First-principles data

La3Pt2 (R-3), (10-11) surface, slab: large | RPBE | E_ads of CO (RPBE): -2.098 eV
YPd5P (P4/mmm), (111) surface | r²SCAN | γ_surf: 1.5 J m⁻²
Zn₂SnGeP₄ (I-4, #82) | r2SCAN+rVV10 | Wulff shape elongation: 1.06 | Wulff shape flatness: 1 | dominant facet family's share of the equilibrium crystal shape (ECS) area: 24 % | Wulff-averaged surface energy: 1.04 J m⁻² | energy of formation for a particle 5 nanometres in size: -0.097 eV atom⁻¹ | sphericity of the Wulff shape: 0.97
Fe₅B₂ (Cmmm, #65) | r²SCAN | crystal density: 7.34 g/cm³ | formation energy ΔEcp relative to the most competing phases: 21 meV atom⁻¹ | cohesive energy: 5.29 eV atom⁻¹ | total density of states (TDOS) at EF: 0.35 per eV per atom
chalcopyrite ZnGeP2 (I-42d) | r2SCAN+rVV10 | Wulff shape elongation: 1.02 | Wulff shape flatness: 1 | dominant facet family's share of the equilibrium crystal shape (ECS) area: 34 % | Wulff-averaged surface energy: 1.09 J m⁻² | energy of formation for a particle 5 nanometres in size: -0.112 eV atom⁻¹ | sphericity of the Wulff shape: 0.96
NbNi₄Rh(310) surface (Cm, #8), slab: large | RPBE | RPBE adsorption energy of H: -0.56 eV | RPBE adsorption energy of S: -2.15 eV | RPBE adsorption energy difference E_ads(H) − E_ads(S): 1.59 eV
β-magnesium molybdate | r²SCAN | volume: 13 Å^3/atom [experimental value: volume 13.23 Å³/atom (293 K, diffraction)]
LuPt₂Cu₃(11-22) surface (P6/mmm, #191) | r2SCAN+rVV10 | γ_surf: 2.1 J m⁻²
ZnBe₂Te₃ (Cc, #9) | optB86b-vdW | crystal density: 5.29 g/cm³ | formation energy ΔEcp relative to the most competing phases: 9 meV atom⁻¹
Co₅Al₆(123) surface (Immm, #71), ISPIN = 1 | GGA-PBEsol | work function φ: 4.8 eV
KPtSb2 (R3m), (01-15) surface | r2SCAN+rVV10 | γ_surf: 0.6 J m⁻²
Sr3Ru2O7 (I4/mmm) | r²SCAN | G-modulus: 81 GPa | Young modulus: 206 GPa
Dy3InSe2 (Immm) | r2SCAN+rVV10 (remark: 4f moments left out) | total magnetic moment per atom: 0.0 μB per atom
Sr₂ZnS₃ (Pnma, #62) | r²SCAN | G-modulus: 32 GPa | Young modulus: 79 GPa
Ba₃Au₃Zn₂ (Cmcm, #63), neutral vacant Zn site, Zn-rich growth conditions | GGA-PBEsol | E_f: 0.5 eV
15R-zinc sulphide (R3m, #160) | r²SCAN | volume: 20 Å^3/atom [experimental value: volume 19.85 Å³/atom (15-layer polytype, diffraction)]
ReGa2 (P6222), no spin | r²SCAN | formation energy per atom: 0.0 eV atom⁻¹
Ag16Hg7Sn8TaSe32 (Cm) | r2SCAN+rVV10 | highest magnetic moment on any atom: 0.21 μ_B | μ0M: 0.00 T | E(lowest non-FM order) − E(FM): -10 meV per magnetic atom
Pd₄Au₃Pb (Fmmm, #69) | r²SCAN | total magnetic moment per atom: 0.0 μB per atom
K₇Ca₈Bi₈CrCl₄₈ (P1, #1) | HSEsol | theoretical energy gap: 1.8 eV
HoMnO3 (Pnma) | r2SCAN+U | formation energy per atom: -3.1 eV atom⁻¹
half-Heusler ScRhTe, temperature: 300 | r²SCAN | largest eigenvalue of κ_lat (r2SCAN, phonon BTE, T = 300 K): 13.13 W/m-K | mean κ_lat at 300 K with no phonon–isotope scattering (r2SCAN phonon BTE): 13.38 W/m-K | four-phonon scattering rate of heat-carrying phonons normalized to their total rate at 300 K (Boltzmann equation, r2SCAN functional): 5.0 % | Λ at κ_cum/κL = 0.5 (r2SCAN phonon BTE, 300 K): 47.2 nm | BTE-calculated LTC along the a axis at 300 K using r2SCAN: 13.13 W/m-K | lattice thermal conductivity along the b axis at 300 K (BTE, r2SCAN): 13.13 W/m-K
BaOsGa3 (Pm-3m) | r²SCAN | Wulff-averaged surface energy: 1.00 J m⁻² | dominant facet family's share of the equilibrium crystal shape (ECS) area: 52 % | Wulff shape flatness: 1 | Wulff shape elongation: 1 | sphericity of the Wulff shape: 0.93 | energy of formation for a particle 5 nanometres in size: -0.285 eV atom⁻¹
Ag₄Sb₂O₅ (Pnna, #52) | HSE | theoretical energy gap: 2.9 eV
Hf₂HgN (Cmcm, #63) | r²SCAN | G-modulus: 82 GPa | Young modulus: 211 GPa
Gd₂V₂O₇ (P-1, #2) | r2SCAN+U | volume: 13 Å^3/atom
Nd₄O₄S₃(100) surface (Amm2, #38) | r2SCAN+rVV10 (remark: a learned potential puts a cut that couldn't be used 0.10 J/m² lower; 4f levels left out) | χ (semilocal DFT): 2.57 eV | IE (semilocal DFT): 5.11 eV
HfZrC2 (P4/mmm), (110) surface, sites: 1 | RPA, on RPBE's structures | H adsorption energy (RPA): -0.48 eV
ScPd₂Sn₂ (Pmmn, #59) | r2SCAN+rVV10 | total magnetic moment per atom: 0.0 μB per atom
HfTeSe (P2₁/m, #11) | r2SCAN+D4 | G-modulus: 18 GPa | Young modulus: 44 GPa
Nb₁₂InSn₃(101) surface (Pmmm, #47) | r²SCAN | γ_surf: 1.9 J m⁻²
γ-silver(I) iodide | r2SCAN+rVV10 | electron effective mass m*: 0.21 m_e [experimental value: AgI (phase not stated): electron mass 0.53 m_e (weighted average over directions)]